Computed values

Crystal & Space group & System & Functional & Remark & Result & measured \\
\hline
Sc2Ni2Sn & P4/mbm & (100) surface, 7.0 Å film & DFT-PBEsol & - & mean nearest-neighbour (NN) spacing 2.540 angstrom; film thickness t from the outermost nuclear positions 5.559 angstrom; min. internuclear distance 2.451 angstrom & - \\
Al3GaO6 & R3 & Cd_Al defect (site 3 of 3), 1 out of 12 & DFT-PBEsol & - & computed maximum gap around the Fermi energy 3.852 eV; computed HOMO-LUMO gap 0.000 eV & Al3GaO6 (alloy, R-3c): band gap 7.88 eV (film, XPS energy-loss onset) \\
BN (boron nitride) & Fmm2 & 2D slab, 3-layer slab & DFT (LDA) & - & computed Eg 3.66 eV & BN (hexagonal, P63/mmc): band gap 5.9 eV (monolayer, 298 K, approximate value) \\
(0001) ScAu3 surface & P6_3/mmc & 4.8 Å thick layer & DFT-r2SCAN & doubtful & vacuum work function 4.39 eV & - \\
Ta2NbSi9C12 & P31m & - & SevenNet-l3i5 (machine-learned potential) & - & polycrystalline shear modulus in the Voigt-Reuss-Hill approximation 91.78 GPa; aggregate Young's modulus Y (VRH) 237.5 GPa; highest zone-center phonon frequency of the computed cell 814.2 cm⁻¹; ΔE_mix vs. P3m1 TaSi3C4 and P3m1 NbSi3C4 -0.781 meV/atom; VRH Poisson's ratio 0.294; longitudinal wave velocity of the polycrystalline aggregate 7.779 km/s & - \\
Hf3Se5Te & - & 2D slab & DFT-PBEsol & - & ionization potential (IP) 5.16 eV & - \\
Fe2Co6PdPtNi6 & I4mm & - & DFT-PBE & - & net magnetization 1.31 μB/atom & - \\
Ta2O5 (ditantalum pentoxide) & Pbam & - & DFT-PBEsol & - & electron effective mass 0.72 m0 & - \\